First-principles data

formula & space group & case & theory & remark & result & observed \\
\hline
orthorhombic BaCu$_4$Se$_3$ & Cmcm, #63 & - & PBEsol & - & density of states within about 0.4 eV of the Fermi level 0.086 states/eV per atom & - \\
Cd3SnF2 & Cmcm & at 1 GPa & PBEsol & - & density of states within about 0.4 eV of the Fermi level 0.198 states/eV per atom & - \\
Sr2Au10AlGa & P-4m2 & -3% uniaxial strain along [001], other dimensions held & PBEsol & - & density of states within about 0.4 eV of the Fermi level 0.343 states/eV per atom; uniaxial stress, positive in tension -7.016 GPa & - \\
PtAg15 & P-6m2 & - & optPBE-vdW & - & density of states within about 0.4 eV of the Fermi level 0.298 states/eV per atom & - \\
rhombohedral V$_3$Re$_4$ & R$\bar{3}$, #148 & - & PBEsol & - & density of states within about 0.4 eV of the Fermi level 0.695 states/eV per atom & - \\
monoclinic Ba$_3$Sr$_3$Pb$_2$SbGe$_3$ & C2, #5 & - & HSE06 & - & density of states within about 0.4 eV of the Fermi level 0.425 states/eV per atom & - \\
monoclinic NbCrTi$_4$Si$_2$C$_8$ & Pm, #6 & - & HSEsol & - & density of states within about 0.4 eV of the Fermi level 0.102 states/eV per atom; spin polarisation near the Fermi level 59.25 %; largest spin moment on one atom 2.167 μB & - \\
trigonal VSn$_3$Se$_8$ & P$\bar{3}$m1, #164 & (0001) biaxial strain, ε = -2.25% & LDA & - & density of states within about 0.4 eV of the Fermi level 0.358 states/eV per atom; spin polarisation near the Fermi level 49.38 %; largest spin moment on one atom 1.229 μB & - \\
orthorhombic Ta$_6$CrMo$_5$ & Immm, #71 & (010) biaxial strain, ε = +3% & WC & - & density of states within about 0.4 eV of the Fermi level 0.839 states/eV per atom & - \\
trigonal Nb$_2$Ti$_3$S$_2$Se$_8$ & P3m1, #156 & in the Nb$_2$Sn$_3$S$_2$Se$_8$ lattice & rev-vdW-DF2 & - & density of states within about 0.4 eV of the Fermi level 0.597 states/eV per atom & - \\
Mn2Ge & P63/mmc & spins ferromagnetic & PBEsol+SOC & - & density of states within about 0.4 eV of the Fermi level 0.960 states/eV per atom; largest spin moment on one atom 2.182 μB; largest orbital moment on one atom, in size 0.045 μB & - \\
orthorhombic La$_4$WSe$_2$S & Fmmm, #69 & - & vdW-DF2 & - & density of states within about 0.4 eV of the Fermi level 0.832 states/eV per atom & - \\
tetragonal WVO$_4$ & I4$_1$md, #109 & - & r²SCAN & - & density of states within about 0.4 eV of the Fermi level 0.356 states/eV per atom & - \\
VNiAs & Pnma & +1% uniaxial strain along [100] & MGGAC & - & density of states within about 0.4 eV of the Fermi level 0.594 states/eV per atom & - \\
hexagonal Ti$_5$Pb$_3$ & P6$_3$/mcm, #193 & +1.2% uniaxial strain parallel to [0001] & PBEsol & - & density of states within about 0.4 eV of the Fermi level 1.060 states/eV per atom; energy relative to the unstrained cell 1.407 meV/atom; uniaxial stress, positive in tension 2.162 GPa & - \\
monoclinic La$_6$Sb$_3$PSe$_2$ & C2/m, #12 & in the La$_6$As$_3$PSe$_2$ lattice & HSE06 & - & density of states within about 0.4 eV of the Fermi level 0.270 states/eV per atom & - \\
cubic ordered Ta$_{0.75}$Nb$_{0.25}$FeCoGa & P$\bar{4}$3m, #215 & (111) biaxial strain, ε = -3% & PBEsol & - & density of states within about 0.4 eV of the Fermi level 0.608 states/eV per atom; spin polarisation near the Fermi level 46.93 %; largest spin moment on one atom 0.567 μB; mean in-plane stress, positive in tension -13.99 GPa & - \\
monoclinic SrLaO$_4$ & C2/m, #12 & C2/m-type order, 64% pairs of dissimilar atoms & N12 & - & density of states within about 0.4 eV of the Fermi level 1.026 states/eV per atom & - \\
CaMg3Hf4Co6 & Pm & - & HISS & doubtful: the average over energy may be far from the value at the Fermi level itself, and can even change the other way & density of states within about 0.4 eV of the Fermi level 0.480 states/eV per atom & - \\
HfNb3O8 & R-3m & +2% biaxial strain in the (0001) plane, other dimensions held & HSE06 & - & density of states within about 0.4 eV of the Fermi level 0.496 states/eV per atom & - \\
orthorhombic Mg$_3$MoN$_3$ & Cmcm, #63 & ε$_{biax}$ = +1.6% in the (001) plane, all other strains zero & r2SCAN-L & - & density of states within about 0.4 eV of the Fermi level 0.126 states/eV per atom; energy relative to the unstrained cell 5.771 meV/atom; mean in-plane stress, positive in tension 5.175 GPa & - \\
PdPtNi2Si4 & P1 & - & BEEF-vdW & - & density of states within about 0.4 eV of the Fermi level 0.311 states/eV per atom & - \\
rhombohedral Ca$_3$Ni$_8$Sn & R3m, #160 & pressurized to 5 GPa & PBEsol & - & density of states within about 0.4 eV of the Fermi level 0.778 states/eV per atom & - \\
orthorhombic AgPS & Pnma, #62 & [010]–[100] shear strain: +1.5% & WC & - & density of states within about 0.4 eV of the Fermi level 0.068 states/eV per atom; energy relative to the unstrained cell -0.046 meV/atom; shear stress -0.013 GPa & - \\
tetragonal V$_3$Se & I$\bar{4}$2m, #121 & - & HSE06 & - & density of states within about 0.4 eV of the Fermi level 0.552 states/eV per atom & - \\
cubic UIn$_3$ & Pm$\bar{3}$m, #221 & - & r²SCAN & - & density of states within about 0.4 eV of the Fermi level 0.523 states/eV per atom; shear modulus (Hill average) 44.45 GPa; Young's modulus (Hill average) 109.9 GPa; largest spin moment on one atom 2.562 μB; Poisson's ratio (Hill average) 0.236; longitudinal speed of sound in a polycrystal 3.633 km/s & ordered moment 1 μB (AuCu3 type, for U, neutron diffraction or Mössbauer) \\
tetragonal FeIr$_2$Zn & P4/mmm, #123 & ε$_{biax}$ = +3% in the (001) plane, all other strains zero & TPSS & - & density of states within about 0.4 eV of the Fermi level 0.809 states/eV per atom; largest spin moment on one atom 2.633 μB & - \\
orthorhombic Ag$_3$BiSe$_4$ & Amm2, #38 & - & HSE06 & - & density of states within about 0.4 eV of the Fermi level 0.402 states/eV per atom & - \\
ZrCo5NiGe6 & Cmm2 & - & r²SCAN & - & density of states within about 0.4 eV of the Fermi level 0.666 states/eV per atom; spin polarisation near the Fermi level -10.50 %; largest spin moment on one atom 1.301 μB & - \\
Ca2RuO4 & Cmce & at 4 GPa & r²SCAN & - & density of states within about 0.4 eV of the Fermi level 0.213 states/eV per atom; spin polarisation near the Fermi level -73.30 %; largest spin moment on one atom 1.444 μB & Ca2RuO4 (Pbca): ordered moment 1.3 μB (for Ru, by neutron diffraction, on a powder) \\
monoclinic Cu$_4$Ag$_2$Al$_9$ & C2/m, #12 & ε = +1.5% along [010], all other strain components zero & PBEsol & - & density of states within about 0.4 eV of the Fermi level 0.326 states/eV per atom; energy relative to the unstrained cell 1.811 meV/atom; uniaxial stress, positive in tension 2.549 GPa & - \\
monoclinic Cd$_3$Zn$_3$SeTe$_5$ & P2/m, #10 & pressurized to 3 GPa & HSE06 & - & density of states within about 0.4 eV of the Fermi level 0.229 states/eV per atom & - \\